Simulation summary

SeTi (Pnma)
functional: PET-OMAD-S (machine-learned potential)
volume: 16.8 Å³/atom
expt.: volume 17.56 Å³/atom (diffraction)

CuZr2 (I4/mmm)
functional: MACE-MPA-0 (machine-learned potential)
volume: 19.6 Å³/atom
expt.: volume 19.33 Å³/atom (diffraction)

GePdTi (P6̄2m)
functional: PBEsol
volume: 15.2 Å³/atom
expt.: volume 15.52 Å³/atom (293 K, diffraction)

ordered Ga₀.₂₅Al₀.₇₅N (P3m1)
functional: PET-MAD-S 1.6+D3(BJ) (machine-learned potential)
volume: 10.6 Å³/atom

HfO₈Si₂Sn (I4̄m2)
functional: PBE
volume: 11.0 Å³/atom

LiFeAs (P4/nmm)
functional: PBE
volume: 14.7 Å³/atom
expt.: volume 14.94 Å³/atom (100 K, diffraction)

Mg4SnSiO8 (F-43m)
functional: PBE
volume: 10.9 Å³/atom

BiHf₆Sb₃W₆ (R3)
functional: PBE
volume: 19.1 Å³/atom

GeSb2Te4 (R3m)
functional: rev-vdW-DF2
volume: 31.2 Å³/atom

gamma-CuI (F4̄3m)
functional: SevenNet-l3i5 (machine-learned potential)
volume: 27.8 Å³/atom
expt.: volume 29.08 Å³/atom (diffraction)

ordered In₀.₅Ga₀.₅N (Cm)
functional: PBE
volume: 13.8 Å³/atom

Nb₂O₁₀TaV (Cm)
functional: r2SCAN
volume: 13.3 Å³/atom

CNTi₄ (I4̄m2)
functional: PET-OMAD-S (machine-learned potential)
volume: 12.7 Å³/atom

C₃TaTiV (I4mm)
functional: PET-OMAD-S (machine-learned potential)
volume: 9.9 Å³/atom

NW (P6₃mc)
functional: PBEsol
volume: 11.5 Å³/atom
expt.: NW (P-6m2): volume 10.23 Å³/atom (diffraction)

HfMoSi (Pnma)
functional: MACE-MPA-0 (machine-learned potential)
volume: 16.5 Å³/atom

ordered SrSe₀.₂₅S₀.₇₅ (Pm3̄m)
functional: LDA
volume: 26.6 Å³/atom

Cd₆S₅Se (P31m)
functional: PBEsol+D3
volume: 24.7 Å³/atom

Ge₂N₃Na (Cmc2₁)
functional: PBE
volume: 12.7 Å³/atom

MgGeN2 (P3m1)
functional: PET-OMat-S (machine-learned potential)
volume: 12.3 Å³/atom

O₄SiZn₂ (Pbam)
functional: PBEsol
volume: 9.1 Å³/atom
expt.: O4SiZn2 (R-3): volume 12.52 Å³/atom (diffraction)

ordered Ta₁.₅Nb₀.₅VN₃ (P3)
functional: PBE
volume: 10.9 Å³/atom

ordered Hf₀.₅Ti₀.₅SSe (Pm)
functional: PBE+D3(BJ)
volume: 21.2 Å³/atom

ordered Na₀.₇₅Li₀.₂₅I (Pm3̄m)
functional: PBEsol
volume: 31.2 Å³/atom